Simulation summary

Within PET-OMat-S (machine-learned potential), rhombohedral Bi₂NdLa in R3̄m (biaxially strained by -1.5% in the (0001) plane) is found to have an energy relative to the unstrained structure of 2.990 meV per atom and an average in-plane normal stress (+ tensile, − compressive) of -0.897 GPa.
ThO2 in Pnma was studied in BLYP, where its atomic volume equals 14.5 Å3/atom. Measurements on ThO2 (Fm-3m) find a volume of 14.63 Å³/atom (diffraction).
Within DFT (PBEsol), monoclinic Al₅InN₆ in Cm (biaxially strained by +1.2% in the (100) plane) is found to have a theoretical lowest direct band-gap energy E_dir of 2.584 eV.
YCl3 in Pm-3m was studied in PET-OMat-S (machine-learned potential), where its bulk modulus K equals 36 GPa.
cubic NiTiLa₂O₆ in Fm3̄m was studied in PET-OMat-S (machine-learned potential), where its atomic volume equals 12.1 Å3/atom.
Within DFT-LDA, trigonal Sn₂SSe₂Te in P3m1 is found to have a density of states within about 0.2 eV of the Fermi energy of 0.470 states/eV per atom.
Fe7NiB4 in Amm2 (at 2.5 GPa) was studied in optB86b-vdW, where its magnetic moment equals 1.06 μB per atom.
Within PBE+U, orthorhombic Zn₃V₃Li₄O₁₂ in F222 is found to have an atomic volume of 10.4 Å3/atom.
Within SCAN, CsCl-type YAu (remark: without LO-TO splitting) is found to have a highest Γ-point phonon frequency of 109 cm-1.
monoclinic HgCd₂MgTe₄ in Cm (uniaxial strain ε = -2.4% along [001]) was studied in WC, where its atomic volume equals 34.2 Å3/atom.
monoclinic Ga₃InO₆ in Cm (biaxially strained by +1.5% in the (001) plane) was studied in DFT (PBE), where its energy relative to the unstrained structure equals 4.287 meV per atom and its average in-plane normal stress (+ tensile, − compressive) equals 4.073 GPa.
Within WC, tetragonal Hf₂CN in P4/mmm (biaxially strained by +1% in the (100) plane) is found to have a density of states within about 0.2 eV of the Fermi energy of 0.229 states/eV per atom and a Fermi velocity averaged over the Fermi surface of 8.770 10⁵ m/s.
trigonal Zn₃HgS₄ in P3m1 was studied in r2SCAN meta-GGA, where its cell length a equals 3.881 Å, its unit-cell edge length c equals 25.80 Å, its mass density equals 5.179 g/cm^3, its mean NN distance equals 2.353 Å, its minimum first-shell distance around Zn equals 2.312 Å and its distance from zinc to the furthest atom in its first coordination sphere equals 2.366 Å.
Within DFT (PBE), trigonal NiCo₂V₃Si₃ in P3m1 (+1.6% [11̄00] uniaxial strain, lateral dimensions fixed) is found to have a mean NN distance of 2.344 Å, a minimum first-shell distance around Ni of 2.347 Å and a distance from nickel to the furthest atom in its first coordination sphere of 2.584 Å.
Within PET-OMat-S (machine-learned potential), NiCu7In4 in P-3m1 (remark: without LO-TO splitting) is found to have a highest Γ-point phonon frequency of 190 cm-1.
Within DFT (PBEsol), orthorhombic MoIrO₅ in Amm2 (biaxially strained by +1.2% in the (001) plane) is found to have a density of states within about 0.2 eV of the Fermi energy of 0.278 states/eV per atom, an energy relative to the unstrained structure of 5.847 meV per atom and an average in-plane normal stress (+ tensile, − compressive) of 6.418 GPa.
tetragonal PbTiO3 in P4mm (+1.6% uniaxial strain along [110], other dimensions held) was studied in DFT (PBEsol), where its mean NN distance equals 2.003 Å, its minimum first-shell distance around Pb equals 2.508 Å and its distance from lead to the furthest atom in its first coordination sphere equals 2.829 Å.
trigonal Al₂PAs in P3m1 was studied in DFT (PBE), where its atomic volume equals 22.2 Å3/atom.
hexagonal Mo₂HfN₃ in P6₃/mmc (biaxially strained by +2% in the (112̄0) plane) was studied in PET-OMat-S (machine-learned potential), where its atomic volume equals 10.9 Å3/atom.
1T-SnS₂ (biaxially strained by +1% in the (0001) plane) was studied in r2SCAN+rVV10, where its energy relative to the unstrained structure equals 2.293 meV per atom and its average in-plane normal stress (+ tensile, − compressive) equals 1.580 GPa.
Ag3ClBr2 in P-3m1 was studied in GFN1-xTB (tight binding), where its lowest ω_opt(Γ) (< 0 if imaginary) equals 47.15 cm-1.
Within r2SCAN+D3(BJ), GeS2 in Ibam (+1.2% biaxial strain in the (001) plane) is found to have a cell length a of 6.010 Å, a cell parameter along the b axis of 9.023 Å, a unit-cell edge length c of 5.854 Å, a mass density of 2.861 g/cm^3, a mean NN distance of 2.227 Å and a minimum first-shell distance around Ge of 2.227 Å. In experiments on unstrained GeS2 (phase not stated), the density is 2.9 g/cm³.
Within DFT (PBE), wurtzite InN in P63mc (remark: without LO-TO splitting) is found to have a highest Γ-point phonon frequency of 541 cm-1. When InN (F-43m) is measured, the highest zone-centre phonon is 457 cm⁻¹ (film, Raman scattering).
MoVS2Te2 in P3m1 (-1.5% uniaxial strain along [1-100]) was studied in PBE+D3(BJ), where its cell length a equals 3.295 Å, its unit-cell edge length c equals 12.78 Å, its mass density equals 6.383 g/cm^3, its mean NN distance equals 2.473 Å, its minimum first-shell distance around S equals 2.321 Å and its distance from sulfur to the furthest atom in its first coordination sphere equals 2.417 Å.
A sheet of GaSe was studied in HSE06@PBE, where its ionisation energy equals 6.23 eV.
Within MACE-MPA-0 (machine-learned potential), monoclinic AlCu₂ScO₄ in P2/m is found to have a lowest ω_opt(Γ) (< 0 if imaginary) of 91.31 cm-1.
Within r2SCAN meta-GGA, orthorhombic VY₃O₆ in Cmc2₁ is found to have a maximum site-projected spin moment of 1.800 μ_B.
Within GLLB-SC, trigonal Al₄Ga₄P₇As in P3m1 is found to have a theoretical lowest direct band-gap energy E_dir of 2.133 eV.
Within MACE-MPA-0 (machine-learned potential), orthorhombic ZnTe in Cmcm is found to have a formation energy of -0.19 eV atom⁻¹. Experiment gives ZnTe (F-43m) a formation enthalpy of -119.2 kJ/mol (experimental value from handbooks).
Ag2InSn in Cmmm (-2% biaxial strain in the (010) plane) was studied in r2SCAN+rVV10, where its theoretical band gap equals 0.00 eV.
tetragonal InSc₂YN₄ in I4/mmm (+6.75% shear, axes [110] and [001]) was studied in r2SCAN meta-GGA (remark: doubtful: two programs disagree under PBEsol), where its lowest ω_opt(Γ) (< 0 if imaginary) equals 123.6 cm-1.
Within r2SCAN+rVV10, cubic perovskite MoPbO₃ in Pm3̄m (at 4 GPa) is found to have a theoretical band gap of 0.00 eV.